Crystal  Space group  Case  Theory  Remark  Result  lab value
CaMnSnO4  Imma  uniaxial strain ∥ [100]: +2%  PBE  -  lattice constant a 6.588 Å; lattice constant b 6.515 Å; lattice constant c 9.243 Å; density 4.650 g/cm³; mean distance to the nearest neighbour 2.140 Å; shortest distance from Mn to its first shell of neighbours 2.198 Å  -
Bi2AsSb3Se4Te5  -  isolated sheet, ε = +2.4% along the shortest lattice translation, zero transverse strain  CHGNet 0.3.0 (machine-learned potential)  -  energy relative to the unstrained cell -0.410 meV/atom; uniaxial stress, positive in tension 0.144 N/m  -
KYAu2Al2  Cm  -  PBE  -  density of states within about 0.2 eV of the Fermi level 0.535 states/eV per atom  -
PdNi3Ge4  Pm  -  PBE  -  energy of formation -0.29 eV/atom  -
ordered W0.5Mo0.5S2  -  isolated sheet  PBE  -  mean in-plane Young's modulus of the sheet 130.6 N/m  -
AlSb  F-43m  -  PBE  -  lattice constant a 6.224 Å; density 4.098 g/cm³; mean distance to the nearest neighbour 2.695 Å; shortest distance from Al to its first shell of neighbours 2.695 Å; longest distance from Al to its first shell of neighbours 2.695 Å  a = 6.138 Å (zincblende, 300 K), density = 4.18 g/cm³ (solid at its melting point)
TaNbSb2  Pc  -  PBEsol  -  volume 20.7 Å³/atom  -
CaZrSn2Si2  Imm2  -  PET-OMat-S (machine-learned potential)  -  energy of formation -0.16 eV/atom  -
cinnabar-type HgTe  -  -  optB88-vdW  -  theoretical band gap 0.29 eV  HgTe (phase not stated): band gap = 0.0 eV (zero-gap material)
CdSSe4  Pmn21  -  PBEsol  -  lowest optical phonon at the zone centre (negative if imaginary) -39.51 cm⁻¹  -
MgTiO3  Pm-3m  -  PBEsol  without LO-TO splitting  top optical phonon 642 cm-1  MgTiO3 (R-3): highest zone-centre phonon = 714 cm⁻¹ (powder, 293 K, Raman spectroscopy)
SnHf2MoS8  P3m1  at 8 GPa  PBE+D3(BJ)  -  theoretical band gap 0.00 eV  -